Simulation summary

AgCu3O2 in R-3m
functional: HSE06 hybrid DFT
theoretical lowest direct bandgap: 2.010 eV

Mg2ZnO3 in P-3m1, (11-20)-plane biaxial strain: -1%
functional: WC
theoretical lowest direct bandgap: 3.249 eV

wurtzite boron nitride, ε_[11-20] = +1.5%, uniaxial
functional: HSE06@PBE
theoretical lowest direct bandgap: 9.832 eV
expt.: BN (hexagonal (layered), P63/mmc): smallest direct gap = 6.42 eV (film, 300 K, photocurrent excitation spectroscopy)

AgCu7O4 in P2/m, +1.5% biaxial strain in the (010) plane, other dimensions held
functional: DFT (PBE)
theoretical lowest direct bandgap: 0.537 eV

GaN (gallium(III) nitride), ε_[0001] = -1%, uniaxial
functional: GW (G0W0 from PBE)
theoretical lowest direct bandgap: 3.166 eV
expt.: unstrained GaN (P63mc): band gap = 3.3 eV (298 K)

rhombohedral perovskite LAO
functional: PBE0@PBE
theoretical lowest direct bandgap: 6.688 eV
expt.: band gap = 5.6 eV (single crystal, optical measurement)

Ba2HfPbO6 in I4/m
functional: HSE06 hybrid DFT
theoretical lowest direct bandgap: 3.756 eV

ScGaAl2N4 in Pm, ε_[010] = +0.75%, uniaxial
functional: WC
theoretical lowest direct bandgap: 3.130 eV

Zn2SSe in P3m1, +1% biaxial strain in the (0001) plane
functional: DFT (PBE)
theoretical lowest direct bandgap: 1.380 eV

HfSnS2Se2 in P3m1, (0001)-plane biaxial strain: -3%
functional: HSE06@PBE
theoretical lowest direct bandgap: 1.851 eV

Cu2GaBiSe4 in I-4
functional: HSEsol
theoretical lowest direct bandgap: 1.886 eV

ordered Hf0.5Zr0.5O2 in Cmmm
functional: HSE06@PBE
theoretical lowest direct bandgap: 5.707 eV

AuBr (gold monobromide) in I41/amd, at 6 GPa
functional: GW (G0W0 from PBE)
theoretical lowest direct bandgap: 1.452 eV

Sn2Ge2SSe3 in Pm, at 3 GPa
functional: r²SCAN+rVV10
theoretical lowest direct bandgap: 0.557 eV

RbLiTa2O6 in R32, cell parameters taken from KLiTa2O6
functional: HSE06@PBE
theoretical lowest direct bandgap: 4.274 eV

MgGeO2 in Cmc21
functional: LDA (VWN)
theoretical lowest direct bandgap: 2.379 eV

tetragonal calcium chloride
functional: GW (G0W0 from LDA)
theoretical lowest direct bandgap: 8.136 eV
expt.: CaCl2 (Pnnm): band gap = 10.5 eV (single crystal, XPS and quantum yield)

2H-tin(IV) sulfide, ε_[1-100] = +1%, uniaxial
functional: GW (G0W0 from PBE)
theoretical lowest direct bandgap: 2.474 eV
expt.: unstrained SnS2 (CdI2 type, P-3m1): smallest direct gap = 2.88 eV (single crystal, forbidden direct transitions, optical absorption)

ordered W0.5Mo0.5S2 in P-6m2, ε_[11-20] = -2%, uniaxial
functional: PBE0
theoretical lowest direct bandgap: 2.984 eV
expt.: unstrained W0.5Mo0.5S2 (alloy, 2H, P63/mmc): smallest direct gap = 1.94 eV (80 K, reflectance spectroscopy)

Cu2InAlO4 in P-3m1
functional: PBE+D3(BJ)
theoretical lowest direct bandgap: 1.386 eV

Y2Al3N5 in Immm
functional: DFT (PBEsol)
theoretical lowest direct bandgap: 1.252 eV

Li2SrGeS4 in I-42m, (001)-plane biaxial strain: +0.8%
functional: PBE0@PBE
theoretical lowest direct bandgap: 3.854 eV
expt.: unstrained Li2SrGeS4 (tetragonal, I-42m): band gap = 3.75 eV

MgSiN2 (magnesium silicon nitride) in R3m, (0001)-plane biaxial strain: -3%
functional: AM05
theoretical lowest direct bandgap: 1.710 eV
expt.: MgSiN2 (Pna21): smallest direct gap = 6.35 eV (film, optical transmittance)

CdAl2Te4 in Fd-3m
functional: HSE06@PBE
theoretical lowest direct bandgap: 1.451 eV

ordered W0.5Mo0.5Se2, freestanding sheet, uniaxial strain ε_xx = +0.8%, x ∥ shortest lattice vector
functional: HSE06@PBE
theoretical lowest direct bandgap: 2.048 eV

In4TeSeS2 in P3m1
functional: HSE06@PBE
theoretical lowest direct bandgap: 0.700 eV

NaBiF6 (sodium hexafluorobismuthate) in Fm-3m
functional: GW (G0W0 from PBE)
theoretical lowest direct bandgap: 6.975 eV

TiS2 (titanium(IV) sulfide) in P-3m1
functional: r²SCAN+rVV10
remark: doubtful: the gap is so narrow that the bands may be crossed or inverted
theoretical lowest direct bandgap: 0.613 eV

GaAlSb2 in P-4m2, +1% uniaxial strain along [110]
functional: DFT (PBE)
theoretical lowest direct bandgap: 0.307 eV

rocksalt magnesium sulphide in Fm-3m
functional: GW (G0W0 from PBE)
theoretical lowest direct bandgap: 5.274 eV

B3Al2Sb5 in Imm2
functional: DFT (PBEsol)
remark: doubtful: the gap is so narrow that the bands may be crossed or inverted
theoretical lowest direct bandgap: 0.076 eV

TiSn2HfO8 in P-1
functional: MS2
theoretical lowest direct bandgap: 2.574 eV